Calculated properties

Ca<sub>6</sub>SeS<sub>5</sub> (P-62m)
functional: PET-OMat-S+D3(BJ) (machine-learned potential)
E<sub>f</sub>: -2.2 eV per atom

GaAs (P6<sub>3</sub>/mmc)
functional: PBEsol
ρ: 6.376 g cm⁻³
mean nearest-neighbour distance: 2.662 Å
lattice parameter a: 3.701 Å
unit-cell parameter c: 6.352 Å
avg. NN distance at the Ga site (6 neighbors): 2.662 Å
experimental value: GaAs (F-43m): density 5.318 g/cm³ (298 K)

InGa<sub>4</sub>As<sub>5</sub> (Imm2)
functional: optB88-vdW
remark: doubtful: it includes the strain energy of another functional's geometry
E<sub>f</sub>: -0.3 eV per atom

CdZn3Te4 (R3m), +1.5% uniaxial strain along [11-20]
functional: PBEsol
remark: doubtful
average high-frequency dielectric constant: 9.173
isotropically averaged refractive index n(λ → ∞): 3.029

Cd<sub>2</sub>Zn<sub>3</sub>S<sub>2</sub>Se<sub>3</sub> (Imm2), -1.5% uniaxial strain parallel to [010]
functional: Stillinger-Weber (force field)
ΔE vs. the undeformed cell: 1.489 meV per atom
uniaxial tensile stress (negative in compression): -1.331 GPa

Ta<sub>2</sub>CrMn<sub>2</sub>Fe (C2/m)
functional: r2SCAN
remark: doubtful
near-Fermi-level density of states (DOS, window half-width ≈ 0.2 eV): 0.756 states/eV per atom
electron spin polarization in an energy window around E<sub>F</sub>: 7.30 %
max. atomic spin moment m<sub>s</sub>: 2.305 μ_B

MgTi3N (Pm-3m)
functional: N12
near-Fermi-level density of states (DOS, window half-width ≈ 0.2 eV): 0.619 states/eV per atom
isotropically averaged Drude plasma energy: 3.068 eV
directionally averaged resistivity–mean free path product: 15.71 10⁻¹⁶ Ω m²

orthorhombic CuGeO<sub>3</sub> (Pmma)
functional: CHGNet 0.3.0+D3(BJ) (machine-learned potential)
remark: not the ground state
cell volume per atom: 12 Å3/atom
experimental value: volume 11.98 Å³/atom (diffraction)

In<sub>2</sub>Al<sub>2</sub>PSb<sub>3</sub> (R3m)
functional: PET-OMat-S (machine-learned potential)
cell volume per atom: 31 Å3/atom

ThCr2Si2-type SrRh<sub>2</sub>As<sub>2</sub>, +3.6% axial strain along [001] at fixed cross-section
functional: AM05
near-Fermi-level density of states (DOS, window half-width ≈ 0.2 eV): 0.597 states/eV per atom
ΔE vs. the undeformed cell: 6.248 meV per atom
uniaxial tensile stress (negative in compression): 2.905 GPa

Ti<sub>4</sub>NiAu (P4/mmm)
functional: PBEsol
remark: without LO-TO splitting
highest Γ-point phonon frequency: 318 cm⁻¹

B2 AuMg (Pm-3m)
functional: MACE-MPA-0 (machine-learned potential)
remark: without LO-TO splitting
highest Γ-point phonon frequency: 184 cm⁻¹

SnGe<sub>8</sub>Pb<sub>3</sub> (Pmm2), at 0.5 GPa
functional: PBEsol
near-Fermi-level density of states (DOS, window half-width ≈ 0.4 eV): 0.175 states/eV per atom

BaW<sub>2</sub>S<sub>6</sub> (C2/m)
functional: HSE06
E<sub>f</sub>: -0.9 eV per atom

L12 AuNi<sub>3</sub>
functional: HISS
cell volume per atom: 13 Å3/atom

NbRu<sub>4</sub>Mo (P-6m2)
functional: HISS
near-Fermi-level density of states (DOS, window half-width ≈ 0.2 eV): 0.229 states/eV per atom

ZrMo<sub>2</sub>O<sub>8</sub> (C2/m), strained +1.12% in shear between [100] and [010]
functional: r2SCAN+D3(BJ)
lowest zone-center optical phonon frequency (negative if imaginary): 70.70 cm⁻¹

Rb<sub>2</sub>SrSnPbSe<sub>4</sub> (Cm)
functional: PET-MAD-S 1.6 (machine-learned potential)
S-wave velocity of the polycrystalline material: 1.427 km s⁻¹
Debye characteristic temperature from elastic data: 145.9 K

ScAl<sub>2</sub>BN<sub>4</sub> (Pm)
functional: AM05
remark: doubtful: it includes the strain energy of another functional's geometry
ScAl<sub>3</sub>N<sub>4</sub>–ScB<sub>3</sub>N<sub>4</sub> mixing energy (Pm endmembers as reference): 154.9 meV per atom

Ag<sub>2</sub>HgGeS<sub>4</sub> (I-42m)
functional: PET-OMat-S (machine-learned potential)
G<sub>H</sub>: 16.46 GPa
E<sub>VRH</sub>: 44.69 GPa
C<sub>11</sub>: 64.72 GPa
C<sub>12</sub>: 46.69 GPa
C<sub>13</sub>: 44.99 GPa
C<sub>33</sub>: 67.80 GPa

Al<sub>5</sub>P<sub>2</sub>AsSb<sub>2</sub> (R3m)
functional: r2SCAN+D4
remark: doubtful: it includes the strain energy of another functional's geometry
E<sub>f</sub>: -0.4 eV per atom

MnNb<sub>2</sub>O<sub>6</sub> (C2/m)
functional: AM05+U
calculated E<sub>g</sub>: 2.4 eV

CaMnSi<sub>2</sub>O<sub>6</sub> (R-3), -1% uniaxial strain parallel to [11-20]
functional: HSE06
lattice parameter a: 5.266 Å
unit-cell parameter c: 16.07 Å
ρ: 3.216 g cm⁻³
mean nearest-neighbour distance: 1.711 Å
minimum distance from Ca to its nearest neighbors: 2.353 Å
distance from calcium to the furthest atom in its first coordination sphere: 2.365 Å
experimental value: unstrained CaMnSi2O6 (johannsenite, C2/c): density 3.52 g/cm³

Sc<sub>2</sub>InAlN<sub>4</sub> (R-3m)
functional: PBEsol
E<sub>f</sub>: -1.3 eV per atom

Cd<sub>4</sub>ZnSe<sub>5</sub> (I-4m2)
functional: HSE06
E<sub>f</sub>: -0.8 eV per atom

ZnAlSbTe (R3m)
functional: PBEsol
cell volume per atom: 29 Å3/atom

Ag<sub>3</sub>CuAl<sub>2</sub> (Pm)
functional: HSE12+SOC
near-Fermi-level density of states (DOS, window half-width ≈ 0.2 eV): 0.180 states/eV per atom

CaHfSi<sub>2</sub>O<sub>7</sub> (C2)
functional: DD-RSH-CAM
calculated E<sub>g</sub>: 9.1 eV

AuCu3O2 (P2)
functional: PBEsol
cell volume per atom: 14 Å3/atom

InCl (Cmcm), (001) plane strained biaxially by +0.75%
functional: HSE06
calculated E<sub>g</sub>: 1.7 eV

NaLi2Sb (R3m)
functional: PBEsol
remark: doubtful; without LO-TO splitting
highest Γ-point phonon frequency: 399 cm⁻¹

Cs<sub>2</sub>MgH<sub>4</sub> (I4/mmm), +0.8% uniaxial strain parallel to [100]
functional: SevenNet-l3i5+D3(BJ) (machine-learned potential)
lowest zone-center optical phonon frequency (negative if imaginary): -245.1 cm⁻¹